We ran LAK on a neutral missing P atom (3-fold site) in CaP₄ (calcium phosphide) (P2₁/c, no. 14) (30-atom cell) and found that its calculated largest spacing between adjacent energy levels near the Fermi level is 0.588 eV and its calculated E_gap (HOMO-LUMO) is 0.588 eV.

We ran HSE06 hybrid DFT on a neutral O vacancy (site 3 of 4) in Mg4SnSiO8 (P3m1) (42-atom cell) and found that its calculated largest spacing between adjacent energy levels near the Fermi level is 3.124 eV and its calculated E_gap (HOMO-LUMO) is 3.124 eV.

We ran HSEsol on a neutral Na-on-Pd antisite in a sheet of Na2PdCl6 (36-atom cell) and found that its calculated largest spacing between adjacent energy levels near the Fermi level is 1.948 eV, its calculated E_gap (HOMO-LUMO) is 0.150 eV, its total magnetic moment per cell is 3 μ_B and its largest local spin magnetic moment μ_spin is 0.453 μ_B.

We ran HSE03+SOC on a substitutional Br impurity at the F site (site 3 of 6) in a sheet of Nb₂AgF₁₂ (niobium silver fluoride) (1 in 24) and found that its calculated largest spacing between adjacent energy levels near the Fermi level is 3.455 eV and its calculated E_gap (HOMO-LUMO) is 1.105 eV.

When In₄Al₇GeP₁₂ (P1, no. 1) (middle pair) is calculated with r2SCAN meta-GGA, the calculated largest spacing between adjacent energy levels near the Fermi level is 1.155 eV and the calculated E_gap (HOMO-LUMO) is 0.360 eV.

When a neutral F interstitial in YScGa2N4 (P2/m) (32-atom cell) is calculated with HSE06 hybrid DFT, the calculated largest spacing between adjacent energy levels near the Fermi level is 2.115 eV and the calculated E_gap (HOMO-LUMO) is 0.000 eV.

In experiments on undoped Cs2PtI6 (Fm-3m), the optical gap is 1.3 eV (powder, UV-vis-NIR with integrating sphere). When a neutral missing I atom in vacancy-ordered double perovskite Cs₂PtI₆ (36-atom cell) is calculated with HSE06 hybrid DFT, the calculated largest spacing between adjacent energy levels near the Fermi level is 1.021 eV, the calculated E_gap (HOMO-LUMO) is 1.021 eV, the total magnetic moment per cell is 1 μ_B and the largest local spin magnetic moment μ_spin is 0.400 μ_B.

In the lab, GaS (3-layer polytype, R-3m) shows a band gap of 2.55 eV (film, room-temperature photoluminescence). We ran HSE06+D3(BJ) on W substituting for Ga in GaS (R-3m) (1 in 14) (remark: doubtful) and found that its calculated largest spacing between adjacent energy levels near the Fermi level is 0.879 eV.

When a substitutional S impurity at the Te site (site 5 of 7) in MgCd₅ZnTe₇ (magnesium cadmium zinc telluride) (R3m, no. 160) (1 in 21) is calculated with mBEEF, the calculated largest spacing between adjacent energy levels near the Fermi level is 1.218 eV and the calculated E_gap (HOMO-LUMO) is 1.218 eV.

When a substitutional S impurity at the O site in Cs₂Rb₂OBr₂ (I4/mmm, no. 139) (1 in 5) is calculated with DD-PBE0, the calculated largest spacing between adjacent energy levels near the Fermi level is 3.683 eV and the calculated E_gap (HOMO-LUMO) is 3.683 eV.

Experimentally, CuI (F-43m) has a band gap of 3.1 eV (approximate value). We ran rVV10 on β-CuI (P3̄m1, no. 164) and found that its calculated largest spacing between adjacent energy levels near the Fermi level is 1.339 eV and its calculated E_gap (HOMO-LUMO) is 1.339 eV.

We ran HSE06 hybrid DFT on a neutral I-on-Te antisite in K2TeBr4I2 (C2/m) (36-atom cell) and found that its calculated largest spacing between adjacent energy levels near the Fermi level is 1.079 eV, its calculated E_gap (HOMO-LUMO) is 1.079 eV, its total magnetic moment per cell is 1 μ_B and its largest local spin magnetic moment μ_spin is 0.278 μ_B.

When undoped MgGeO3 (Pbca) is measured, the optical gap is 5.68 eV (polycrystal, 295 K, diffuse reflectance). We ran B3LYP on a substitutional Au impurity at the Mg site in MgGeO₃ ilmenite (1 in 8) and found that its calculated largest spacing between adjacent energy levels near the Fermi level is 2.301 eV, its calculated E_gap (HOMO-LUMO) is 0.000 eV, its total magnetic moment per cell is 1 μ_B and its largest local spin magnetic moment μ_spin is 0.505 μ_B.

When a two-dimensional structure of ScBr₃ (scandium bromide) is calculated with sX-LDA, the calculated largest spacing between adjacent energy levels near the Fermi level is 4.240 eV and the calculated E_gap (HOMO-LUMO) is 4.240 eV.

In the lab, undoped HfSiO4 (amorphous) shows a band gap of 6.0 eV. We ran SOGGA on Pd substituting for Hf in HfSiO4 (I41/amd) (1 in 8) and found that its calculated largest spacing between adjacent energy levels near the Fermi level is 3.584 eV and its calculated E_gap (HOMO-LUMO) is 0.827 eV.

We ran r2SCAN meta-GGA on InGa₂Al₅N₈ (indium gallium aluminum nitride) (Pmm2, no. 25) and found that its calculated largest spacing between adjacent energy levels near the Fermi level is 2.530 eV and its calculated E_gap (HOMO-LUMO) is 2.530 eV.